Simulation summary

[PBE+D3(BJ)] CaAsTe3 [R-3]: lowest optical phonon at the zone centre (negative if imaginary) = 23.53 cm⁻¹
[SevenNet-l3i5+D3(BJ) (machine-learned potential)] tetragonal Hf2ZrSiO8 [I-4m2]: energy of formation = -3.19 eV per atom
[revPBE] monoclinic NbWV2O8 [P2/m], +2% strain along the [100] axis, no transverse cell relaxation: net moment = 0.35 μB per atom
[PW91] tetragonal HfZrNbN3 [I4mm]: theoretical band gap = 0.00 eV
[MS2] WZ aluminum arsenide: theoretical band gap = 2.11 eV [experiment: AlAs (cubic, F-43m): band gap 2.16 eV (indirect)]
[HSE06@PBE] tetragonal Na2CdSnS4 [I-42m]: theoretical band gap = 2.93 eV
[hybrid DFT (HSE06)] orthorhombic Sr2ZrTiO6 [Amm2], initial space group Cm: theoretical smallest direct gap = 4.863 eV
[GFN1-xTB (tight binding)] monoclinic Ti3O5 (trititanium pentoxide) [C2/m]: volume = 9.9 Å³ per atom [experiment: volume 10.93 Å³/atom (diffraction)]
[Tersoff (force field)] orthorhombic SiGe [Pmma], -2% equibiaxial strain in (100): energy relative to the unstrained cell = 10.32 meV/atom, mean in-plane stress, positive in tension = -3.994 GPa
[PET-OMat-S (machine-learned potential)] trigonal In2GaAsSb2 [P3m1]: bulk modulus = 41 GPa
[PET-MAD-S 1.6 (machine-learned potential)] 15R-zinc sulfide: energy relative to the P63mc (form 1) structure = 0.06 meV/atom
[PBE+D3(BJ)] InGaBiI [P63mc]: theoretical band gap = 0.00 eV
[hybrid DFT (HSE06)] BaSrTiHfO6 [I-4], +2% biaxial strain in the (110) plane, other dimensions held: theoretical smallest direct gap = 3.951 eV
[DFT (PBE)] Cu3Au-type AuAg3: energy of formation = -0.05 eV per atom
[DFT (PBE)] monoclinic Ga3B3N5As [Cm], +2.4% uniaxial strain parallel to [100] (remark: doubtful: the gap is so narrow that the bands may be inverted): hole mass (harmonic mean over directions) = 0.385 m_e
[DFT (PBEsol)] hexagonal tungsten carbide, -3% equibiaxial strain in (0001): strain normal to the (0001) plane = 1.229 %
[DFT (PBEsol)] β-Si3N4 [P63/m]: energy of formation = -1.26 eV per atom [experiment: formation enthalpy -828 kJ/mol (powder, 298.15 K, fluorine combustion calorimetry)]
[DFT (PBEsol)] rhombohedral InBiC3N6 [R3c]: theoretical smallest direct gap = 2.660 eV
[DFT (PBE)] monoclinic Zn3Mg3N4 [P2/m]: density = 4.348 g/cm³, mean distance to the nearest neighbour = 1.979 Å, lattice constant a = 5.459 Å, lattice constant b = 3.438 Å, lattice constant c = 6.624 Å, β of the conventional cell = 93.04 °
[PET-MAD-S 1.6+D3(BJ) (machine-learned potential)] monoclinic Mg3Zn2CdO6 [Pm]: volume = 12.4 Å³ per atom
[AM05] B1 indium nitride (remark: doubtful): density of states within about 0.2 eV of the Fermi level = 0.011 states/eV per atom
[DFT (PBEsol)] SnO (tin monoxide), two-dimensional structure, uniaxial ΔL/L_0 = +2.4% along the in-plane direction orthogonal to a shortest lattice vector: electron affinity = 2.53 eV
[DFT (PBE)] cubic NaSbF6 (sodium hexafluoroantimonate) [Fm-3m], +1.6% strain along the [110] axis, no transverse cell relaxation: theoretical band gap = 4.96 eV
[rigid-ion Morse (force field)] Sr2Zn3O5 [Immm], at 4 GPa: volume = 12.4 Å³ per atom
[PET-OMAD-S (machine-learned potential)] cubic Te (tellurium) [Pm-3m], -3.6% equibiaxial strain in (001): energy relative to the unstrained cell = 26.68 meV/atom, mean in-plane stress, positive in tension = -4.480 GPa
[DFT (PBEsol)] tetragonal Ba2ZrPbO6 [P4/mmm]: energy of formation = -2.59 eV per atom
[LAK] GeSSe, sheet, on the lattice of SnSSe: electron affinity = 5.76 eV
[MACE-MPA-0 (machine-learned potential)] rhombohedral CsHgAs3O6 [R3]: bulk modulus = 23 GPa
[PET-OMat-S (machine-learned potential)] Ni2B [I4/mcm], -1% biaxial strain in the (110) plane: volume = 8.6 Å³ per atom [experiment: unstrained Ni2B (I4/mcm): volume 8.82 Å³/atom (diffraction)]
[DFT (PBE)] tetragonal BaFeSnTe4 [I-4]: theoretical band gap = 0.00 eV
[DFT (r2SCAN)] tetragonal MgCdTe2 [P-4m2] (remark: doubtful: it includes the strain energy of another functional's geometry): energy of formation = -0.81 eV per atom
[MACE-MPA-0 (machine-learned potential)] rhombohedral Ga2AlInO6 [R3]: lowest optical phonon at the zone centre (negative if imaginary) = 142.8 cm⁻¹